First-principles data

Task: estimate the PBE result for YFe8Al4 (I4/mmm, no. 139).
Answer: lattice parameter along the a axis 8.489 Å and c 4.940 Å

Task: estimate the rev-vdW-DF2 result for Sc2Ge3Te6 (R3m).
Answer: ΔEf -0.6 eV/atom

Q: What does PBE give for Fe3CoPt4Mn4 (Pmm2)?
A: The net magnetization is 2.1 Bohr magnetons per atom.

Task: estimate the PBE+D4 result for In2GaAlAs4 (Pmm2, no. 25) (under biaxial strain of -2.4% in the (100) plane) (remark: doubtful: the gap is so narrow that the bands may be inverted).
Answer: electron effective mass m* 0.04 m0

Q: What does PBEsol give for Zr4Co2In5 (P2/m, no. 10)?
A: The D(E) averaged from about 0.4 eV below to about 0.4 eV above EF is 0.545 states/eV per atom.

Q: What does PBE give for Ag3CuAl8 (C222, no. 21) (remark: doubtful)?
A: The D(E) averaged from about 0.4 eV below to about 0.4 eV above EF is 0.325 states/eV per atom.

Q: What does SevenNet-0 (machine-learned potential) give for Si4CSn3 (Pm, no. 6) (2 GPa)?
A: The volume per atom is 22 A^3/atom.

Q: What does LDA give for PbFe2OS2 (Pmmn) (on the lattice of BaFe2OS2)?
A: The D(E) averaged from about 0.4 eV below to about 0.4 eV above EF is 0.902 states/eV per atom, the spin polarization near EF is -22.21 % and the maximum site-projected spin moment is 2.918 Bohr magnetons.

Task: estimate the PBE result for Ga4N3P (P3m1, no. 156) (under biaxial strain of -3% in the (10-10) plane).
Answer: volume per atom 13 A^3/atom

Q: What does Stillinger-Weber (force field) give for Hg6S2Se3Te (P3m1, no. 156)?
A: The volume per atom is 28 A^3/atom.

Measurements on Co2Si (Pnma) find a formation enthalpy of -27.6 kcal/mol (298 K, listed as formation energy).
Task: estimate the PBEsol result for Co2Si (Pnma, no. 62).
Answer: ΔEf -0.5 eV/atom

Q: What does PBEsol give for GeBiTe2 (R-3m, no. 166)?
A: The volume per atom is 28 A^3/atom.

Task: estimate the SevenNet-l3i5 (machine-learned potential) result for Li4NbZn3O8 (R-3m, no. 166).
Answer: ΔEf -1.8 eV/atom

Task: estimate the PET-OMat-S (machine-learned potential) result for RuCoNi2Si8 (P4mm, no. 99).
Answer: isotropic shear modulus μ (Hill approximation) 45.04 GPa, polycrystalline Young's modulus (Hill) 122.9 GPa, elastic tensor component C11 203.0 GPa, elastic tensor component C12 106.3 GPa, elastic tensor component C13 137.2 GPa and elastic tensor component C33 196.8 GPa

Task: estimate the MACE-MPA-0 (machine-learned potential) result for Co4NiSi10 (C2/m, no. 12) (remark: without LO-TO splitting).
Answer: highest phonon wavenumber at q = 0 (without LO–TO splitting) 362 1/cm

Q: What does r²SCAN give for BaCaTi2O6 (R3m, no. 160) (remark: without LO-TO splitting)?
A: The highest phonon wavenumber at q = 0 (without LO–TO splitting) is 822 1/cm.

Experimentally, Cs2Se3 (Cmc21) has a volume of 37.86 Å³/atom (diffraction).
Q: What does MACE-MPA-0 (machine-learned potential) give for Cs2Se3 (Cmc21, no. 36) (remark: doubtful: it relaxed to a cell whose proportions differ from the given one's by over 8%)?
A: The volume per atom is 42 A^3/atom.

Q: What does LDA give for Hg3S2Se (P-3m1) (on the lattice of Pb3S2Se)?
A: The D(E) averaged from about 0.2 eV below to about 0.2 eV above EF is 0.542 states/eV per atom.

Task: estimate the rVV10 result for Ge2SSe (Amm2, no. 38).
Answer: ΔEf -0.3 eV/atom

Task: estimate the PBEsol result for CdMg3S3Se (P3m1, no. 156).
Answer: elastic tensor component C13 40.20 GPa, elastic tensor component C33 87.27 GPa, elastic tensor component C44 15.01 GPa, Voigt-Reuss-Hill Poisson ratio ν_VRH 0.363, vL (polycrystal) 5.027 km/s and shear sound speed (polycrystalline) 2.332 km/s

Q: What does PBE give for Mn6InGaC2 (P4/mmm, no. 123) (under biaxial strain of +1.5% in the (001) plane)?
A: The lattice parameter along the a axis is 3.919 Å, the c is 7.769 Å, the ρ is 7.491 g/cc, the mean NN distance is 2.102 Å, the d_min(Mn–first shell) is 1.927 Å and the maximum first-shell bond length around manganese is 1.964 Å.

Task: estimate the PBE result for ZrTi3Ge4Si4 (C2, no. 5) (uniaxial strain ∥ [001]: -0.5%).
Answer: D(E) averaged from about 0.4 eV below to about 0.4 eV above EF 0.367 states/eV per atom, strain-induced change in total energy 0.310 meV/atom and applied uniaxial stress (σ > 0 for tension) -1.447 GPa

Q: What does SevenNet-l3i5 (machine-learned potential) give for PtCd2Zn (P4/mmm, no. 123) (uniaxial strain ∥ [001]: +1%)?
A: The strain-induced change in total energy is 0.395 meV/atom and the applied uniaxial stress (σ > 0 for tension) is 0.669 GPa.

Task: estimate the RPBE result for a 2D sheet of BiOI (+1% uniaxial strain along the shortest lattice vector).
Answer: ionisation energy 6.1 eV

Task: estimate the PBE+D3(BJ) result for PVSe4 (P-6m2).
Answer: D(E) averaged from about 0.2 eV below to about 0.2 eV above EF 0.325 states/eV per atom, spin polarization near EF -17.95 % and maximum site-projected spin moment 0.866 Bohr magnetons

Task: estimate the PBE result for Zn2SnSiO6 (R3, no. 146).
Answer: electron effective mass m* 0.23 m0

Task: estimate the PBEsol result for AlInGa4As6 (Cm, no. 8) (under biaxial strain of +3.6% in the (001) plane).
Answer: strain-induced change in total energy 26.26 meV/atom and mean biaxial stress (tension positive) 4.644 GPa

Q: What does optB88-vdW give for CsKAgLaCl6 (F-43m, no. 216) (remark: doubtful: it includes the strain energy of another functional's geometry)?
A: The ΔEf is -2.2 eV/atom.

Task: estimate the PBEsol result for Hf2ZrTiO8 (P2, no. 3) (uniaxial strain ∥ [001]: +1.6%).
Answer: calculated smallest direct gap 3.038 eV

Q: What does PBE give for Hf3TiO8 (C222, no. 21)?
A: The electron effective mass m* is 1.01 m0.

Q: What does PBEsol give for MnCoFe6 (Pmm2, no. 25) (12 GPa)?
A: The volume per atom is 10 A^3/atom.

Task: estimate the Stillinger-Weber (force field) result for Hg2STe (P-4m2, no. 115).
Answer: isotropic shear modulus μ (Hill approximation) 16.48 GPa, polycrystalline Young's modulus (Hill) 44.65 GPa, elastic tensor component C11 68.72 GPa, elastic tensor component C12 36.84 GPa, elastic tensor component C13 44.87 GPa and elastic tensor component C33 71.01 GPa